DFT results

wurtzite CdTe (P63mc), started as wurtzite / DFT-PBEsol / computed E_gap: 0.68 eV [experimental value: CdTe (wurtzite, P63mc): band gap 1.53 eV (nanostructure, micro-photoluminescence)]
α-cristobalite SiO2 (P41212), -1.5% uniaxial strain along [001], other dimensions held / SevenNet-0 (machine-learned potential) / total energy per atom referenced to zero strain: 0.448 meV atom⁻¹ / tension-positive uniaxial stress: -0.631 GPa
ordered Ge0.9Si0.1 (I-4m2), applied [001]–[100] shear of +1.2% / PET-MAD-S 1.6 (machine-learned potential) (remark: without LO-TO splitting) / highest-frequency Γ mode without LO–TO splitting: 384 cm-1
TlPb2 (P6/mmm) / revPBE (remark: doubtful) / mean Fermi speed: 9.227 10⁵ m/s
NbZrTi2Si8 (Amm2) / DFT-r2SCAN / a: 7.200 Å / b-axis lattice constant: 3.567 Å / unit-cell edge length c: 13.99 Å / ρ: 4.663 g/cm3 / mean nearest-neighbour (NN) spacing: 2.515 Å
MnZn3 (Pm-3m) / DFT-PBEsol (remark: not the ground state) / density of electronic states g(E) within roughly 0.2 eV on either side of the Fermi level: 0.547 states/eV per atom / mean Fermi speed: 4.827 10⁵ m/s / spin polarization near the Fermi level: -15.34 % / Voigt–Reuss–Hill shear modulus: 59.84 GPa / VRH Young's modulus: 150.4 GPa / C11: 154.0 GPa
BN (Fmm2), +2% uniaxial strain along [010] / vdW-DF-cx (remark: without LO-TO splitting) / highest-frequency Γ mode without LO–TO splitting: 1388 cm-1 [experimental value: unstrained BN (hexagonal, AA' stacking, P63/mmc): highest zone-centre phonon 1367 cm⁻¹ (infrared spectroscopy)]
Cd5MgS6 (P31m), uniaxial strain ε = +2% along [0001] / DFT-PBEsol / electron effective mass m*: 0.15 m_0